Calculations on a S-phase Al₂CuMg(001) slab (14.2 Å thick layer) with r2SCAN yield a calculated electronic band gap of 0.0 eV.

Experimentally, bulk CdS (hexagonal, P63mc) has a band gap of 2.42 eV. Calculations on a hexagonal CdS(101̄0) slab (14.3 Å thick layer) with PBEsol yield a calculated electronic band gap of 1.3 eV.

Calculations on a HfO₄Zr(010) slab (#7) (10.1 Å thick layer) with r2SCAN yield a calculated electronic band gap of 3.9 eV.

In the lab, SeSn (Pnma) shows a band gap of 0.98 eV (orthorhombic layered, 80 K, optical absorption). Calculations on orthorhombic SeSn (#62) with GLLB-SC yield a calculated electronic band gap of 1.1 eV.

With PBE+D3(BJ), we obtain for the (001) surface of Mg2ZnO3 (Immm) (4.5 Å film) a calculated electronic band gap of 0.4 eV.

With r2SCAN, we obtain for N₂NbTa (#44) a calculated electronic band gap of 0.0 eV.

Experimentally, Pb4Se4SnTe (alloy, Fm-3m) has a band gap of 0.14 eV (300 K, handbook value). With HSE06, we obtain for Pb₄Se₄SnTe (#160) a calculated electronic band gap of 0.6 eV.

Experimentally, bulk O2Ti (anatase, I41/amd) has a band gap of 3.14 eV (powder, single-beam photoacoustic spectroscopy). Calculations on an O₂Ti(101̄1) slab (#154) (7.8 Å thick layer) with GLLB-SC yield a calculated electronic band gap of 5.9 eV.

With PW91, we obtain for a nanosheet of AsBrZr (#156) (2-layer stack) a calculated electronic band gap of 1.0 eV.

With PBE, we obtain for Ga₂N₄ScY (#156) a calculated electronic band gap of 2.0 eV.

Calculations on a Mo₂W(101̄0) slab (#164) (15.3 Å thick layer) with PBE yield a calculated electronic band gap of 0.0 eV.

Calculations on a NbSi₄Ti(110) slab (#22) (8.3 Å thick layer) with r2SCAN yield a calculated electronic band gap of 0.0 eV.

Calculations on HfO₈SiSn₂ (#5) with HSE06 yield a calculated electronic band gap of 5.0 eV.

Calculations on a L10 IrV(110) slab (#123) (9.6 Å thick layer) with PBE yield a calculated electronic band gap of 0.0 eV.

Calculations on Al₃AsP₂ (#8) with HSE06 yield a calculated electronic band gap of 2.5 eV.

With HSE06@PBE, we obtain for a ClIn(001) slab (#63) (13.4 Å thick layer) a calculated electronic band gap of 2.3 eV.

Calculations on an AlAs₃GaIn(112̄0) slab (#156) (4.1 Å thick layer) with HSE06 yield a calculated electronic band gap of 2.4 eV.

Calculations on a nanosheet of Ga₂SSe (#12) (2-layer stack) with r2SCAN+rVV10 yield a calculated electronic band gap of 2.2 eV.

With HSE06, we obtain for Mg₃O₄Zn (#221) a calculated electronic band gap of 4.1 eV.

Calculations on Ba₂Ca₂O₈RuTi (#38) with r2SCAN yield a calculated electronic band gap of 0.0 eV.

When bulk Ag2BaS4Sn (orthorhombic, I222) is measured, the band gap is 1.77 eV (single crystal). With HSEsol, we obtain for an Ag₂BaS₄Sn(010) slab (#23) (7.1 Å thick layer) a calculated electronic band gap of 2.7 eV.

Calculations on a B₂FeNi(010) slab (#26) (3.9 Å thick layer) with LDA (remark: doubtful) yield a calculated electronic band gap of 0.0 eV.

Calculations on a nanosheet of ReS₄W (#8) (2-layer stack) with r2SCAN+rVV10 yield a calculated electronic band gap of 0.0 eV.

In experiments on bulk GeO2 (rutile, P42/mnm), the band gap is 4.68 eV (10 K, optical absorption). Calculations on a GeO₂(110) slab (#20) (4.4 Å thick layer) with PBE+D3(BJ) yield a calculated electronic band gap of 3.5 eV.

Calculations on NiRu (#123) with PBEsol yield a calculated electronic band gap of 0.0 eV.

Calculations on AlGaGe₂Sr₂ (#25) with PBEsol+D3(BJ) yield a calculated electronic band gap of 0.0 eV.

With PBEsol, we obtain for a Ge₂Si₃(001) slab (#12) (film thickness: 5.3 Å, termination: H) a calculated electronic band gap of 2.1 eV.

Measurements on MgTe (F-43m) find a band gap of 3.6 eV. Calculations on MgTe (#186) with HSE06@PBE yield a calculated electronic band gap of 3.3 eV.

Measurements on O4TiZr (alloy, Pbcn) find a band gap of 3.65 eV (diffuse reflectance at room temperature). With LDA, we obtain for O₄TiZr (#47) a calculated electronic band gap of 1.8 eV.

Calculations on a nanosheet of MoPtS₃Se (#6) (1-layer slab) with r2SCAN+rVV10 yield a calculated electronic band gap of 0.4 eV.

With PBEsol, we obtain for a C₂NbTa(112̄0) slab (#187) (11.0 Å thick layer) a calculated electronic band gap of 0.0 eV.

With HSE06@PBE, we obtain for an AlIn₂P₃(100) slab (#119) (8.1 Å thick layer) a calculated electronic band gap of 1.9 eV.